Calculated properties

When LiGaAs4 [P21/c] (gap: G0W0, wavelength: 589, thickness: 30) is calculated with G0W0 from r²SCAN, the calculated band gap by G0W0 to which the spectrum is moved is 1.61 eV and the calculated band gap by G0W0 is 1.61 eV.
We ran G0W0 from r²SCAN on cubic BAs and found that its calculated band gap by G0W0 to which the spectrum is moved is 2.06 eV and its calculated band gap by G0W0 is 2.06 eV. As measured, it has a band gap of 1.82 eV (cubic (zinc blende), single crystal, 300 K, UV-visible absorption).
We ran G0W0 from r²SCAN on delafossite AgScO2 (gap: G0W0, wavelength: 193, thickness: 500) and found that its calculated band gap by G0W0 to which the spectrum is moved is 3.74 eV. As measured, it has an optical gap of 3.8 eV (powder, diffuse reflectance).
We ran G0W0 from r²SCAN on Mg2BeP2 [P63/mmc, no. 194] and found that its calculated band gap by G0W0 to which the spectrum is moved is 2.04 eV and its calculated band gap by G0W0 is 2.04 eV.
We ran G0W0 from r²SCAN on AlSbO4 [P2/c, no. 13] and found that its calculated band gap by G0W0 to which the spectrum is moved is 5.23 eV and its calculated band gap by G0W0 is 5.23 eV.
When Mg13ZnSe14 [P3m1] (gap: G0W0, wavelength: 589, thickness: 500) is calculated with G0W0 from r²SCAN, the calculated band gap by G0W0 to which the spectrum is moved is 1.81 eV and the calculated band gap by G0W0 is 1.81 eV.